Calculated properties

HfSeTe, sheet, +1.5% biaxial strain in its plane by PW91 → mean density of states in a window of roughly ±0.2 eV centred on EF 0.168 states/eV per atom
rhombohedral RbAsF₆ (space group R3̄) by r2SCAN → a 7.461 Å, unit cell dimension c 7.484 Å, mass density 3.788 g/cm^3, nearest-neighbor distance averaged over all atoms 1.893 Å [experimental value: a = 7.497 Å (single crystal, single-crystal X-ray diffraction)]
BiSbSeTe2, sheet, -3% biaxial strain in its plane by PBE → electron effective mass 0.10 m_e
tetragonal YAgTe₂ (space group P4̄2₁m) by PBEsol → lowest optical-branch frequency at the BZ center (negative for an imaginary mode) 45.62 cm-1
orthorhombic InB₅As₆ (space group Amm2) by revPBE (remark: doubtful: it includes the strain energy of another functional's geometry) → enthalpy of formation 0.56 eV per atom
Al8As7P (space group Pmm2) by PET-OMat-S (machine-learned potential) (remark: without LO-TO splitting) → ω_max(Γ) 411 cm-1
monoclinic GeSi₃C₄ (space group Cm), +1% biaxial strain in the (001) plane by GFN1-xTB (tight binding) → atomic volume 12.0 Å3/atom
rhombohedral NaAgTa₂O₆ (space group R3) by PBE+U (remark: doubtful) → reciprocal of the direction-averaged inverse hole effective mass 2.007 m_e